Simulation summary

formula & space group & case & theory & remark & result & lab value \\
\hline
Li$_{6}$AsSb & P$\bar{6}$m2, #187 & - & TM & - & volume 17.2 Å³ per atom & - \\
YbNi$_{2}$Si$_{2}$ & I4/mmm, #139 & (100) biaxial strain, ε = +1.5% & MACE-MPA-0 (machine-learned potential) & - & energy relative to the unstrained cell 4.441 meV/atom; mean in-plane stress, positive in tension 3.045 GPa & - \\
Fr$_{2}$Na$_{3}$I$_{3}$Cl$_{2}$ & Cm, #8 & - & hybrid DFT (HSE06) & - & calculated band gap 4.41 eV & - \\
ScOI & C2/m & - & r2SCAN+D3(BJ) & - & mean distance from I to its 2 nearest neighbours 3.063 Å & - \\
YPdP & P6$_{3}$/mmc, #194 & (0001) biaxial strain, ε = +3% & HISS & without LO-TO splitting & highest zone-center phonon frequency 265 cm⁻¹ & - \\
Bi$_{3}$InSe$_{3}$Te$_{3}$ & R3m, #160 & - & optPBE-vdW & - & mean electron effective mass 0.20 electron masses & - \\
silicon dioxide & I$\bar{4}$2d, #122 & uniaxial [110] strain of +3%, laterally clamped & r2SCAN+D3(BJ) & - & calculated smallest direct gap 6.543 eV & unstrained SiO2 (P42/mnm): optical gap 8.75 eV (single crystal, 290 K, optical absorption threshold) \\
BaLaGa$_{2}$O$_{6}$ & Fm$\bar{3}$m, #225 & - & SevenNet-l3i5 (machine-learned potential) & - & formation energy -2.26 eV per atom & - \\
indium(III) nitride & - & - & PET-OMAD-S (machine-learned potential) & - & volume 15.5 Å³ per atom & volume 15.39 Å³/atom (diffraction) \\
In3GaPSb3 & Pm & +3% shear strain between [001] and [010] & SOGGA & without LO-TO splitting & highest zone-center phonon frequency 289 cm⁻¹ & - \\
PbSi$_{3}$Ge$_{4}$ & Pm, #6 & - & PET-OMat-S (machine-learned potential) & without LO-TO splitting & highest zone-center phonon frequency 431 cm⁻¹ & - \\
MgZnLa$_{4}$N$_{4}$ & Cmmm, #65 & - & DFT (r2SCAN) & - & formation energy -1.13 eV per atom & - \\